Na$_2$KPdCl$_5$F (space group Cm) by DFT-HSE06 → density of electronic states g(E) within roughly 0.2 eV on either side of the Fermi level 0.163 states/eV per atom
ScGa4AlSb6 (space group P3m1) by r²SCAN+rVV10+SOC → calculated minimum vertical band gap 0.552 eV
Mg$_2$Al$_3$InO$_8$ (space group Cm), with the lattice vectors of Mg$_2$Al$_3$GaO$_8$ by DFT-HSE06 → calculated bandgap 5.7 eV
ThOHBr (space group R$\bar{3}$m) by r²SCAN+D3(BJ) (remark: without LO-TO splitting) → ω$_{max}$(Γ) 1295 cm⁻¹
Ni3CuSn2 (space group P6/mmm) by N12 → average volume per atom 16 Å³/atom
Cd$_2$Pb$_2$S$_3$Se (space group Pmm2) by PET-MAD-S 1.6 (machine-learned potential) → softest optical mode frequency at q = 0 (negative if unstable) -41.47 cm⁻¹
RbCsMgBr$_2$Cl$_2$ (space group I4mm) by DFT-PBEsol → c$_{33}$ 32.33 GPa, c$_{44}$ 4.31 GPa, ω$_{max}$(Γ) of the simulation cell 237.2 cm⁻¹, enthalpy of mixing ΔH$_{mix}$ from the I4mm end members RbCsMgCl$_4$ and RbCsMgBr$_4$ -18.09 meV per atom, polycrystalline Poisson's ratio ν (Hill average) 0.301, longitudinal wave speed c$_L$ in a polycrystal 2.951 km s⁻¹
strontium arsenide (Sr$_3$As$_2$) (space group P$\bar{3}$m1), with the lattice vectors of Sr$_3$P$_2$ by r²SCAN+D4 → calculated bandgap 0.7 eV
Ti5Cd (space group P2/m) by DFT-PBEsol → average volume per atom 17 Å³/atom
Ba4SbICl4 (space group Cm), +1% uniaxial strain along [010] by DFT-r2SCAN (remark: without LO-TO splitting) → ω$_{max}$(Γ) 187 cm⁻¹
cesium nitrate (CsNO$_3$) (space group R32) by DFT-HSE06 (remark: doubtful) → m$_h$* (harmonic average over directions) 5.343 m_0
Nb$_3$Au (space group Pm$\bar{3}$n), under biaxial strain of +0.5% in the (110) plane by DFT-HSE06 (remark: without LO-TO splitting) → ω$_{max}$(Γ) 189 cm⁻¹
IrB$_4$ (space group R$\bar{3}$m) by optB88-vdW → calculated bandgap 0.0 eV
Fe$_3$Ga (space group Immm), uniaxial [010] strain of +2%, laterally clamped by DFT (LDA) → net spin moment 1.3 μB/atom
scandium tantalate (ScTaO$_4$) (space group C2/c), -3.6% equibiaxial strain in (001), other strain components zero by DFT-r2SCAN → softest optical mode frequency at q = 0 (negative if unstable) 56.03 cm⁻¹
diniobium nitride (Nb$_2$N) (space group R$\bar{3}$m) by DFT-PBEsol → ΔH$_f$ -0.9 eV per atom [observed: Nb2N (phase not stated): formation enthalpy = -253.1 kJ/mol (298.15 K)]
Sn5Ge4Si (space group Imm2), at 6 GPa by DFT-r2SCAN → average volume per atom 26 Å³/atom
silica (SiO$_2$) (space group I$\bar{4}$2d), uniaxial [110] strain of +3% by HISS → calculated minimum vertical band gap 8.365 eV [observed: unstrained SiO2 (P42/mnm): optical gap = 8.75 eV (single crystal, 290 K, optical absorption threshold)]
alpha-germanium telluride (space group R3m), under biaxial strain of +1% in the (0001) plane by DFT-r2SCAN → softest optical mode frequency at q = 0 (negative if unstable) 96.41 cm⁻¹, c-axis lattice thermal conductivity at 300 K 1.614 W m⁻¹ K⁻¹ [observed: unstrained GeTe (R3m): thermal conductivity = 3 W/(m K) (300 K, lattice part)]
AsSI (space group C2/m) by GLLB-SC → effective mass of electrons 0.26 m_0
lithium stannate (Li$_2$SnO$_3$) (space group Cmc2$_1$) by DFT-PBEsol → average volume per atom 12 Å³/atom
tetragonal scheelite BiVO4 (space group I41/a), +2% uniaxial strain along [001] by GW (G0W0@r²SCAN) → calculated minimum vertical band gap 3.573 eV
Pb2SiS4 (space group Ama2) by DFT-PBEsol → K$_0$ 37 GPa
SrGeSeO$_6$ (space group P312), with the lattice vectors of SrGeTeO$_6$ by DFT-PBEsol (remark: without LO-TO splitting) → ω$_{max}$(Γ) 676 cm⁻¹
Ga4AlBN6 (space group R3) by DFT (LDA) → calculated minimum vertical band gap 2.831 eV
silicon carbide (SiC) (space group C2/m), uniaxial [100] strain of -3.6% by DFT (LDA) → average volume per atom 10 Å³/atom [observed: unstrained SiC (27-layer polytype, R3m): volume = 10.34 Å³/atom (diffraction)]
Ta$_5$MoN$_6$ (space group Imm2) by DFT-PBEsol → calculated bandgap 0.0 eV
Pb3SnSeTe3 (space group P4/mmm) by SCAN → ΔH$_f$ -0.4 eV per atom
Cd2Be2STe3 (space group P3m1) by DFT-r2SCAN → calculated bandgap 0.9 eV
Sr6Ag3AlSn2 (space group C2) by SevenNet-0 (machine-learned potential) (remark: without LO-TO splitting) → ω$_{max}$(Γ) 211 cm⁻¹
Zr$_2$FeZn (space group P4/mmm) by DFT-PBEsol (remark: without LO-TO splitting) → ω$_{max}$(Γ) 225 cm⁻¹
Ga$_2$BN$_2$P (space group Imm2), uniaxial [001] strain of -1% by PET-MAD-S 1.6 (machine-learned potential) → strain energy E$_s$ 0.889 meV per atom, longitudinal stress in uniaxial tension (+) or compression (−) -2.405 GPa